Calculated properties

When Ge2Mg2Se3Te [Cm] is calculated with PET-MAD-S 1.6 (machine-learned potential), the bulk modulus is 42 GPa.
We ran DFT-r2SCAN on the Sr₂CdO₃ (101̄0) surface [P3̄m1, No. 164] (6.1 Å film) (remark: doubtful: the cells may differ in a second way, such as a distortion that only some of them made, so their differences needn't come from the stated change) and found that its calculated band gap is 2.0 eV.
When Nb substituting for Mo (6-fold site) in WMo9Ge6 [C2] (1 in 18) is calculated with r²SCAN+rVV10+SOC (remark: doubtful: it includes the strain energy of another functional's geometry), the substitution energy is -0.4 eV.
We ran DFT-HSE06 on the Zn₃SSeTe (100) surface [Imm2, No. 44] (10.1 Å film) and found that its electron affinity is 3.4 eV.
We ran DFT-r2SCAN on the point defect Br_{S} in MgAg₂TiS₄ [I4̄, No. 82] (1 in 16) and found that its substitution energy is 0.5 eV.
We ran PBEsol+D3(BJ) on a 2D slab of Sn₃Ge₂S₅Se₅ [Cm, No. 8] (1 layer) (remark: doubtful) and found that its ionization potential is 5.8 eV.
When the (110) surface of TaMn [Pm-3m] (6.4 Å film) is calculated with r²SCAN+rVV10, the work function is 4.8 eV.
When Zn substituting for Si in chalcopyrite MgSiAs2 [I-42d] (1 in 10) is calculated with DFT-HSE06, the calculated widest gap near the Fermi level is 1.574 eV and the calculated gap between filled and empty levels is 0.000 eV. Measurements on undoped MgSiAs2 (I-42d) find a band gap of 1.83 eV.
When the point defect Bi_{Ti} (3-fold site) in Ti₂Mo₂S₇Te [P3m1, No. 156] (1 in 8) is calculated with OFR2, the density of states within about 0.4 eV of the Fermi level is 0.321 states/eV per atom, the spin polarisation near the Fermi level is 6.44 % and the largest spin moment on one atom is 0.282 μB.
When the neutral point defect V_{Ag} (site 1 of 2) in Ag₂SiTe₃ [P2₁/c, No. 14] (24-atom cell, from the pure elements) is calculated with PBEsol+D3(BJ) (remark: doubtful: it includes the strain energy of another functional's geometry), the formation energy is 0.7 eV.
When the Fe₂PdNi₆ (001) surface [C2/m, No. 12] (7.1 Å film) is calculated with DFT-HSE06, the calculated band gap is 0.0 eV.
When a (100) surface slab of CaPd₂Sn (about 8 Å thick (on the ordered crystal's own axes), with Al for the outermost Sn) is calculated with HISS, the calculated band gap is 0.0 eV.
We ran DFT-PBEsol on the point defect Ti_{V} (site 2 of 3) in V₇Ir [I4/mmm, No. 139] (1 in 28) and found that its density of states within about 0.4 eV of the Fermi level is 1.013 states/eV per atom.
We ran rigid-ion Morse (force field) on the Zr₂TiO₆ (100) surface [P4₂/mnm, No. 136] (9.5 Å film) and found that its surface energy is 2.3 J/m2.
When the SrGaAlSe₄ (100) surface [P4/nbm, No. 125] (3.8 Å film) is calculated with DFT (LDA), the ionization potential is 5.9 eV.
We ran DFT-HSE06 on the HgZn₄S₃Te₂ (010) surface [Cm, No. 8] (8.1 Å film) and found that its mean distance to the nearest neighbour is 2.384 Å, its distance between the film's outermost nuclei is 6.956 Å and its shortest distance between two atoms is 2.270 Å.
We ran PET-OMAD-S+D3(BJ) (machine-learned potential) on InAl₅Te₃Se₃ [Cm, No. 8] and found that its formation energy is -0.4 eV/atom.
We ran rVV10 on a 2D slab of InGa₃TeSe₃ [Cm, No. 8] (1 layer) and found that its hole mass (harmonic mean over directions) is 0.231 m_e.
We ran AK13 on Ag2MnGeS4 [I-4] and found that its largest spin moment on one atom is 4.435 μB.
When the neutral point defect Cᵢ in Y₂Zn₂In [P4/mbm, No. 127] (30-atom cell, from the pure elements) is calculated with DFT-HSE06 (remark: doubtful: it includes the strain energy of another functional's geometry), the formation energy is 1.2 eV.
When the Pb₂HgF₆ (110) surface [Immm, No. 71] (10.0 Å film) is calculated with DFT-r2SCAN, the electron affinity is 3.7 eV.
We ran MS-PBEl on Rb₂As₂SSe₃ [P1, No. 1] and found that its calculated widest gap near the Fermi level is 1.872 eV and its calculated gap between filled and empty levels is 1.872 eV.
When Ni₄Zn₃Ga [Pmma, No. 51] is calculated with DFT-r2SCAN, the density of states within about 0.4 eV of the Fermi level is 0.411 states/eV per atom.
When FeCo4Ge [C2/m] is calculated with DFT-HSE06, the density of states within about 0.2 eV of the Fermi level is 0.266 states/eV per atom, the spin polarisation near the Fermi level is -16.67 % and the largest spin moment on one atom is 3.175 μB.
We ran DFT-PBEsol on the NaBa₂RuO₆ (110) surface [Fm3̄m, No. 225] (11.6 Å film) and found that its work function is 4.4 eV.
We ran SevenNet-l3i5 (machine-learned potential) on the NbPd₄ (100) surface [I4/m, No. 87] (9.4 Å film) and found that its surface energy is 1.9 J/m2.
When Sn₁₂GaGe₁₇C₆ [Cm, No. 8] is calculated with DFT (LDA), the density of states within about 0.4 eV of the Fermi level is 0.105 states/eV per atom.
We ran DFT-HSE06 on the Ni₃InAl₂ (110) surface [P4/mmm, No. 123] (8.3 Å film) (remark: doubtful: it includes the strain energy of another functional's geometry) and found that its surface energy is 1.5 J/m2.
We ran optB88-vdW on the neutral point defect Y_{Pt} in CaYPt₂ [P4/mmm, No. 123] (32-atom cell) and found that its density of states within about 0.4 eV of the Fermi level is 0.505 states/eV per atom.
We ran PET-OMat-S (machine-learned potential) on the neutral point defect Cu_{Ag} (next to 8 Ag and 4 Cu) in Ag₇Cu [I4/mmm, No. 139] (32-atom cell, Ag-rich) and found that its formation energy is -0.1 eV.
We ran DFT-r2SCAN on Sn₄Sb₃Te [Cmmm, No. 65] and found that its density of states within about 0.4 eV of the Fermi level is 0.453 states/eV per atom.
We ran rev-vdW-DF2 on a 2D slab of Al₂Si₂P₃Br₃ [P31m, No. 157] (1 layer) (remark: doubtful) and found that its electron affinity is 3.9 eV.